At the DFT (LDA) level, Se substituting for Cl (4-fold site) in Rb3Cr2Cl9 (space group P63/mmc) (1 in 18) (remark: doubtful) shows a theoretical widest gap near the Fermi level of 0.887 eV and a theoretical gap between filled and empty levels of 0.171 eV.
At the rVV10 level, ordered WSe₁.₂₅Te₀.₇₅ (space group Pm) shows a theoretical widest gap near the Fermi level of 0.827 eV and a theoretical gap between filled and empty levels of 0.827 eV.
At the PBE+D3 level, S₃Sb₂ (space group R-3m) (under -0.5% of biaxial strain in the (0001) plane) shows a theoretical widest gap near the Fermi level of 0.339 eV and a theoretical gap between filled and empty levels of 0.339 eV. When unstrained S3Sb2 (orthorhombic, Pnma) is measured, the band gap is 1.72 eV (298 K, direct).
At the hybrid DFT (HSE06) level, a neutral Se vacancy (site 2 of 3) in Bi2Sb2Se3Te3 (space group Cm) (30-atom cell) shows a theoretical widest gap near the Fermi level of 0.562 eV and a theoretical gap between filled and empty levels of 0.562 eV.
At the DFT (LDA) level, a neutral Te self-interstitial in CdMnTe₂ (space group Cm) (32-atom cell) shows a theoretical widest gap near the Fermi level of 0.292 eV and a theoretical gap between filled and empty levels of 0.292 eV. Experimentally, undoped CdMnTe2 (alloy, F-43m) has a band gap of 2.2 eV (293 K, optical absorption edge).
At the hybrid DFT (HSE06) level, ordered In₀.₅GaAl₀.₅O₃ (space group R3) shows a theoretical widest gap near the Fermi level of 4.417 eV and a theoretical gap between filled and empty levels of 4.417 eV.
At the DFT (PBEsol) level, a neutral Si-on-Ge antisite (site 3 of 6) in Ge3Si4 (space group Cm) (42-atom cell) shows a theoretical widest gap near the Fermi level of 0.292 eV and a theoretical gap between filled and empty levels of 0.292 eV.
According to hybrid DFT (HSE06), substitutional I on the S site (site 3 of 4) in ordered Hf₀.₅Zr₀.₅S₂ (space group P-3m1) (1 in 24) (remark: doubtful) has a theoretical widest gap near the Fermi level of 1.173 eV, a net spin moment of the cell of 0.500 μB and a largest spin moment on one atom of 0.116 μB.
According to PW91, Na2BrCl (space group P4/mmm) has a theoretical widest gap near the Fermi level of 4.555 eV and a theoretical gap between filled and empty levels of 4.555 eV.
At the hybrid DFT (HSE06) level, Bi₃InS₃Se₃ (space group Cm) shows a theoretical widest gap near the Fermi level of 0.963 eV and a theoretical gap between filled and empty levels of 0.963 eV.
According to r²SCAN+rVV10, a neutral Ge vacancy in GeO (space group P4/nmm) (32-atom cell) has a theoretical widest gap near the Fermi level of 1.298 eV and a theoretical gap between filled and empty levels of 0.000 eV.
At the HSE06@PBE level, substitutional Al on the Se site in CdK₂O₆Se₂ (space group R-3m) (1 in 8) shows a theoretical widest gap near the Fermi level of 4.181 eV, a theoretical gap between filled and empty levels of 0.821 eV, a net spin moment of the cell of 1 μB and a largest spin moment on one atom of 0.171 μB. Measurements on undoped CdK2O6Se2 (R-3m) find a band gap of 4.77 eV (powder, UV-vis diffuse reflectance).